First-principles data

- CuGaSiSe4 (space group I-4): PET-OMAD-S (machine-learned potential) volume 22.6 Å³/atom
- TiCsO6Cl (space group P312, no. 149), +2.4% (0001) biaxial strain: GGA-PBEsol volume 15.8 Å³/atom
- B2CS (space group I-42d): LDA volume 8.5 Å³/atom
- GaTe (space group R-3m, no. 166), ε_[11-20] = +0.75%, uniaxial: HSE06+D3(BJ) volume 29.0 Å³/atom [expt.: unstrained GaTe (C2/m): volume = 29.94 Å³/atom (diffraction)]
- Au7Sn (space group Fm-3m): MACE-MPA-0 (machine-learned potential) volume 18.8 Å³/atom
- Al6Si5 (space group R-3c, no. 167): WC volume 19.1 Å³/atom
- Cu3Rh (space group Pmmm, no. 47): PET-OMat-S (machine-learned potential) volume 12.5 Å³/atom
- Co2TaTiSi2 (space group Amm2, no. 38), -3.6% (010) biaxial strain: MS1 volume 12.7 Å³/atom
- Y3AsBi2 (space group P-3m1, no. 164): GGA-PBEsol volume 28.0 Å³/atom
- TaTi (space group Imma, no. 74): PET-OMat-S (machine-learned potential) volume 17.7 Å³/atom
- Pt4MoCr (space group P4/mmm, no. 123): HSE volume 14.4 Å³/atom
- ordered AlP0.5As0.5 (space group R-3m, no. 166), +1.6% (0001) biaxial strain: r2SCAN-L volume 17.4 Å³/atom